Computed values

## tetragonal CoNa₂H₅ in P4/mmm, No. 123
HSE06 results
computed minimum direct band gap: 2.80 eV

## monoclinic Cd₂Cl₃ in C2/m, No. 12
HSE06 results
computed minimum direct band gap: 3.82 eV

## monoclinic ZrCu₂Cl₆ in C2, No. 5
HSE06 results
computed minimum direct band gap: 2.89 eV

## monoclinic Cs₆Ge₃Br₂Cl₁₀ in Cm, No. 8
HSE06 results
computed minimum direct band gap: 2.34 eV

## orthorhombic PdTl₂S₂ in Pbam, No. 55
HSE06 results
computed minimum direct band gap: 1.32 eV
computed fundamental gap including spin–orbit effects: 0.51 eV

## tetragonal NbCuNa₂S₄ in P4̄2m, No. 111
HSE06 results
computed minimum direct band gap: 3.19 eV

## orthorhombic PdAgRb₃O₄ in Cmcm, No. 63
HSE06 results
computed minimum direct band gap: 2.15 eV

## orthorhombic LuSeF in Pmmn, No. 59
HSE06 results
computed minimum direct band gap: 3.59 eV

## trigonal Pb₃Ga₄O₁₄P₂ in P321, No. 150
r2SCAN results
computed minimum direct band gap: 4.00 eV

## rhombohedral ZnMgSi₂O₆ in R3̄, No. 148
HSE06 results
computed minimum direct band gap: 5.95 eV

## rhombohedral Zn₃TeO₆ in R3, No. 146
HSE06 results
computed minimum direct band gap: 3.36 eV
density ρ: 6.47 g/cc
formation energy with respect to competing phases: 41 meV per atom

## hexagonal CsCdCl3 in P63/mmc
HSE06 results
computed minimum direct band gap: 4.01 eV
measured: optical gap = 4.75 eV (optical absorption)